| crystal | space group | method | remark | result | experiment |
|---|---|---|---|---|---|
| InGaPBi | P3m1, #156 | AM05 | - | formation enthalpy -0.06 eV per atom | - |
| PtCuMo4Nb2 | Pmmm, #47 | HSE | doubtful: it includes the strain energy of another functional's geometry | formation enthalpy 0.00 eV per atom | - |
| silicon monophosphide | C2/m, #12 | vdW-DF3-opt2 | - | volume per atom 20.1 Å³/atom | SiP (Cmc21): volume = 20.64 Å³/atom (293 K, diffraction) |
| Cu2InLaO4 | P2/m, #10 | r²SCAN | - | D_calc 5.804 g/cm^3; nearest-neighbor distance averaged over all atoms 1.932 Å; average distance between La and its 6 nearest neighbours 2.418 Å; average distance between In and its 6 nearest neighbours 2.230 Å | - |
| C2GeSi9 | P3m1, #156 | r²SCAN | without LO-TO splitting | highest-frequency Γ mode without LO–TO splitting 721 cm^-1 | - |
| In3Al2P2Sb3 | R3m | GGA-PBEsol | without LO-TO splitting | highest-frequency Γ mode without LO–TO splitting 402 cm^-1 | - |
| K2Sr2AsP | P-4m2 | r²SCAN | - | D_calc 2.842 g/cm^3; nearest-neighbor distance averaged over all atoms 3.229 Å; lattice parameter a 5.294 Å; c-axis length 7.490 Å; Sr-site bond length averaged over the 10 nearest neighbours 3.543 Å | - |
| AgLiTe | Cmme, #67 | HSE | - | D_calc 4.856 g/cm^3; nearest-neighbor distance averaged over all atoms 2.705 Å; lattice parameter a 6.519 Å; b lattice parameter 7.427 Å; c-axis length 6.848 Å; Te-site bond length averaged over the 6 nearest neighbours 2.755 Å | - |